Simulation summary

formula & symmetry & system & theory & remark & highest optical phonon frequency at Γ [cm⁻¹] & lab value \\
\hline
Ag$_5$Sn & #155 & - & MACE-MPA-0 (machine-learned potential) & without LO-TO splitting & 133 & - \\
moganite (SiO$_2$) & #15 & (100)-plane biaxial strain: -1.5% & r2SCAN & without LO-TO splitting & 1196 & unstrained SiO2 (P42/mnm): highest zone-centre phonon = 966.2 cm⁻¹ (Raman) \\
Zr$_6$HfAl & #187 & - & optB88-vdW & without LO-TO splitting & 227 & - \\
Rb$_2$TeS$_2$ & #36 & - & r2SCAN & without LO-TO splitting & 342 & - \\
Sc$_2$PBi & #194 & at p = 1.5 GPa & SevenNet-0 (machine-learned potential) & without LO-TO splitting & 309 & - \\
CaN$_2$Cl$_2$ & #12 & - & vdW-DF-cx & without LO-TO splitting & 2251 & - \\
HfTe$_2$ & #186 & constrained to the TiTe$_2$ lattice & r²SCAN+rVV10 & without LO-TO splitting & 205 & - \\
KLi$_2$SbS$_4$ & #121 & - & r2SCAN & without LO-TO splitting & 383 & - \\
CoRuAu$_2$ & #119 & - & HSE06 & without LO-TO splitting & 186 & - \\
kesterite Ag2ZnGeS4 & - & on the lattice of Ag2ZnSiS4 & r2SCAN & without LO-TO splitting & 390 & - \\
HgP$_2$ & #194 & at p = 4 GPa & HSE06+D3(BJ) & without LO-TO splitting & 551 & - \\
HfTiSe$_2$Te$_2$ & #10 & - & optB88-vdW & without LO-TO splitting & 235 & - \\
barium lanthanum ruthenium oxide (Ba2LaRuO6) & No. 148 & +2% uniaxial strain along [11-20], other dimensions held & PBEsol & not the ground state; without LO-TO splitting & 710 & - \\
GaAl4P5 & I-4 & - & PET-OMAD-S+D3(BJ) (machine-learned potential) & without LO-TO splitting & 446 & - \\
Ca$_2$LaFeO$_6$ & #225 & - & MACE-MPA-0 (machine-learned potential) & not the ground state; without LO-TO splitting & 649 & - \\
SnGeSiO$_6$ & #149 & (0001) in-plane biaxial strain of -4.5%, no out-of-plane cell relaxation & SevenNet-l3i5 (machine-learned potential) & without LO-TO splitting & 835 & - \\